DFT results

| Crystal | Symmetry | Case | experimental value | Method | Remark | Result |
|---|---|---|---|---|---|---|
| Cu2S2SeSn | Cmc2_1 | - | - | r²SCAN | - | magnetization M 0.00 μB per atom |
| Cs3Cu4O32PbS8 | P1 | - | - | r2SCAN+U | - | ΔE_f -1.47 eV/atom |
| MgO8P2Ra2 | P2_1/c | - | - | HSE06 | - | calculated E_g (direct) 6.02 eV |
| BeHg3Se4(100) surface | P-43m | - | - | r2SCAN+rVV10 | - | VBM depth below vacuum 5.50 eV |
| RhBe16Sn15As32 | P2 | (001) surface | - | r²SCAN | may be polar | surface energy per unit area 0.99 J m⁻² |
| β-SnS | Cmcm | interstitial Ga | - | r2SCAN+rVV10, against HSE06's band edges | - | depth of the deepest CTL from the closest band edge 0.24 eV |
| GaN4Ti3 | Pm-3m | - | - | r2SCAN+rVV10 | - | magnetization M 0.00 μB per atom |
| orthorhombic BFe3 | Pnma | Ni interstitial defect | - | r²SCAN | with one B atom pushed out of its site, with the framework broken | binding energy of a single interstitial Ni atom -2.69 eV |
| Cu6MnSe8W | F-43m | - | - | HSE06 | - | calculated energy band gap 0.00 eV |
| Na2In2SiS6 | Cc | - | - | r²SCAN | - | compression modulus 25 GPa |
| GeO4Zr | I4_1/amd | - | - | HSE06 | - | calculated energy band gap 6.31 eV |
| Fe8Mn | I4/mmm | - | - | r²SCAN | - | ΔE_f 0.04 eV/atom |
| Ge2Pt | Pnnm | - | volume = 17.39 Å³/atom (diffraction) | r2SCAN+rVV10 | - | mean atomic volume 17.5 Å^3/atom |
| BaIn2Sb4 | P2_1/c | - | - | r2SCAN+rVV10 | - | shear modulus G 11 GPa; elastic modulus 30 GPa |
| D022 Pd3Ta(114) surface | I4/mmm | - | - | LDA | - | surface energy per unit area 2.62 J m⁻² |
| In2O6W | P2_12_12_1 | pH: 7 | - | a Pourbaix diagram (r2SCAN, with tabulated energies of ions and oxides) | - | energy above the Pourbaix hull at pH = 7 and E = 1.23 V 0.06 eV/atom; atomic fraction lost to dissolution or gas evolution at pH 7 and 1.23 V (excluding O and H) 33 %; volume ratio of oxygen-containing solid products to the parent phase at pH 7 and 1.23 V 1.1 |
| BGa31O48 | P1 | - | - | r2SCANh | - | magnetization M 0.00 μB per atom |
| ordered Mg0.5Cd0.5SiAs2 | I-4 | - | - | r2SCAN+rVV10 | - | compression modulus 69 GPa |
| V7Pt | Im-3m | (100) surface | - | r²SCAN | - | surface energy per unit area 2.95 J m⁻² |
| Rh5Si3 | Pbam | - | - | r²SCAN | - | ΔE_f -0.77 eV/atom |
| Sr3(BO3)As | P63/mmc | - | - | r2SCAN+U ΔSCF, scaled to measurement | - | estimated energy of the first 4f–5d absorption band of Eu²⁺ 2.32 eV |
| CoMg4Sc2 | I4/mmm | - | - | r²SCAN | - | shear modulus G 34 GPa; elastic modulus 84 GPa |
| Br3HgRb | C2/c | - | - | r2SCAN+rVV10 | - | ΔE_f -1.13 eV/atom |
| CuSbSe | Pnma | - | - | r2SCANh | - | mean atomic volume 24.8 Å^3/atom |